Calculated properties

crystal; space group; system; measured; functional; remark; result
MoTiN₂(101̄0) slab; P3̄m1, trigonal; film thickness 4.9 Å; -; PBEsol; -; electronic DOS in a window of about ±0.2 eV centered on the Fermi energy 0.516 states/eV per atom
W2MoSi6; Fmmm; (001) surface, 13.7 Å film; -; PBE; -; electronic DOS in a window of about ±0.2 eV centered on the Fermi energy 0.434 states/eV per atom
IrW; -; slab cut parallel to the (100) plane, approx. thickness 11 Å, Rh instead of the outermost Ir; -; LDA; -; electronic DOS in a window of about ±0.2 eV centered on the Fermi energy 0.756 states/eV per atom
beta-MoGe2; I4/mmm; -; -; PBE+rVV10L; -; "electronic DOS in a window of about ±0.2 eV centered on the Fermi energy 0.222 states/eV per atom; average Fermi velocity 3.968 10⁵ m/s"
HfZr; P-6m2; (11-20) surface, 6.4 Å film; -; PBEsol; doubtful; electronic DOS in a window of about ±0.2 eV centered on the Fermi energy 1.128 states/eV per atom
CdAgLi₂; -; slab cut parallel to the (110) plane, approx. thickness 9 Å, Hg instead of the outermost Ag; -; PBE; -; electronic DOS in a window of about ±0.2 eV centered on the Fermi energy 0.423 states/eV per atom
SnZnSb₂(001) slab; P4̄m2, tetragonal; film thickness 4.7 Å; -; PBEsol; doubtful; electronic DOS in a window of about ±0.2 eV centered on the Fermi energy 0.307 states/eV per atom
Nb₂TaZrN₄; P3m1, trigonal; -; -; r2SCAN+D3(BJ)-ATM; -; electronic DOS in a window of about ±0.2 eV centered on the Fermi energy 0.213 states/eV per atom
Fe3Ni2; -; (001) film, about 13 Å thick ({100} on the underlying tetragonal axes); -; LDA; -; "electronic DOS in a window of about ±0.2 eV centered on the Fermi energy 1.152 states/eV per atom; electron spin polarization in an energy window around E_F -26.86 %; largest on-site spin moment 2.442 μ_B"
Ni₂Ge₃(101̄0) slab; P3̄m1, trigonal; film thickness 3.5 Å; -; WC; -; electronic DOS in a window of about ±0.2 eV centered on the Fermi energy 0.842 states/eV per atom
ReCoB; -; (100) film, about 8 Å thick, with Pt for the outermost Co; -; PBEsol; -; electronic DOS in a window of about ±0.2 eV centered on the Fermi energy 0.684 states/eV per atom
WTi(001) slab; P2₁/m, monoclinic; film thickness 20.5 Å; -; PBEsol; -; electronic DOS in a window of about ±0.2 eV centered on the Fermi energy 1.277 states/eV per atom
hcp Ni(0001) slab; -; film thickness 16.1 Å; -; vdW-DF-C09; -; "electronic DOS in a window of about ±0.2 eV centered on the Fermi energy 1.984 states/eV per atom; electron spin polarization in an energy window around E_F -82.80 %; largest on-site spin moment 0.656 μ_B"
MnFeSSe(112̄0) slab; R3m, rhombohedral; film thickness 3.5 Å; -; WC; doubtful; "electronic DOS in a window of about ±0.2 eV centered on the Fermi energy 0.701 states/eV per atom; electron spin polarization in an energy window around E_F -23.28 %"
PtCrTe₂; P3̄m1, trigonal; -; -; LDA; -; "electronic DOS in a window of about ±0.2 eV centered on the Fermi energy 0.672 states/eV per atom; average Fermi velocity 4.705 10⁵ m/s; electron spin polarization in an energy window around E_F 7.44 %; largest on-site spin moment 2.845 μ_B"
SnAuAg(100) slab; I4mm, tetragonal; film thickness 9.2 Å; -; revPBE; doubtful; electronic DOS in a window of about ±0.2 eV centered on the Fermi energy 0.334 states/eV per atom
Cd; -; slab cut parallel to the (111) plane, film thickness ~13 Å; -; rSCAN; -; electronic DOS in a window of about ±0.2 eV centered on the Fermi energy 0.349 states/eV per atom
ZrTi4N5; Immm; (001) surface, 15.2 Å film; -; optB88-vdW; -; electronic DOS in a window of about ±0.2 eV centered on the Fermi energy 0.475 states/eV per atom
Ti; P6/mmm; -; -; r2SCAN; -; "electronic DOS in a window of about ±0.2 eV centered on the Fermi energy 0.808 states/eV per atom; average Fermi velocity 2.160 10⁵ m/s"
CsCl-type PdAl(110) slab; -; film thickness 6.5 Å; -; PBE; -; electronic DOS in a window of about ±0.2 eV centered on the Fermi energy 0.420 states/eV per atom
SnMnCu₂(001) slab; Cmcm, orthorhombic; film thickness 8.6 Å; -; WC; -; "electronic DOS in a window of about ±0.2 eV centered on the Fermi energy 0.501 states/eV per atom; largest on-site spin moment 3.710 μ_B"
Na6ZnSn2; C2/m; (010) surface, 8.2 Å film; -; PBE; -; electronic DOS in a window of about ±0.2 eV centered on the Fermi energy 0.397 states/eV per atom
AlFe₂B₂ MAB phase; -; -; ordered moment 1 μB (orthorhombic AlFe2B2 type, powder, for Fe, magnetometry); r2SCAN; -; "electronic DOS in a window of about ±0.2 eV centered on the Fermi energy 0.172 states/eV per atom; electron spin polarization in an energy window around E_F 37.73 %; largest on-site spin moment 1.574 μ_B"
Au₂Ti; -; slab cut parallel to the (001) plane, approx. thickness 13 Å, Hg instead of the outermost Au; -; PBEsol; -; "electronic DOS in a window of about ±0.2 eV centered on the Fermi energy 0.721 states/eV per atom; largest on-site spin moment 0.465 μ_B"
TlAuSe₂(100) slab; I4̄m2, tetragonal; film thickness 9.1 Å; -; r2SCAN; doubtful: the cells may differ in a second way, such as a distortion that only some of them made, so their differences needn't come from the stated change; electronic DOS in a window of about ±0.2 eV centered on the Fermi energy 0.363 states/eV per atom
Ti₂ZrN₃(101̄0) slab; P3̄m1, trigonal; film thickness 5.3 Å; -; BLYP; -; electronic DOS in a window of about ±0.2 eV centered on the Fermi energy 0.545 states/eV per atom
VTiCN(110) slab; P4/mmm, tetragonal; film thickness 6.2 Å; -; r2SCAN+rVV10; -; electronic DOS in a window of about ±0.2 eV centered on the Fermi energy 0.645 states/eV per atom
CoAg; P-6m2; -; -; PBEsol; -; "electronic DOS in a window of about ±0.2 eV centered on the Fermi energy 1.144 states/eV per atom; average Fermi velocity 3.046 10⁵ m/s; electron spin polarization in an energy window around E_F -73.09 %; largest on-site spin moment 1.778 μ_B"
bcc Ta(110) slab; -; film thickness 11.6 Å; -; LDA; -; electronic DOS in a window of about ±0.2 eV centered on the Fermi energy 1.390 states/eV per atom
NiPtGe₂(010) slab; P2₁/m, monoclinic; film thickness 7.3 Å; -; PBE; -; electronic DOS in a window of about ±0.2 eV centered on the Fermi energy 0.524 states/eV per atom
FeSb(101̄0) slab; P6₃/mmc, hexagonal; film thickness 10.3 Å; -; PBE; -; "electronic DOS in a window of about ±0.2 eV centered on the Fermi energy 1.207 states/eV per atom; electron spin polarization in an energy window around E_F -56.40 %; largest on-site spin moment 1.873 μ_B"
MoC; -; slab cut parallel to the (101̄0) plane, approx. thickness 8 Å, As instead of the outermost C; -; PBE; -; electronic DOS in a window of about ±0.2 eV centered on the Fermi energy 0.734 states/eV per atom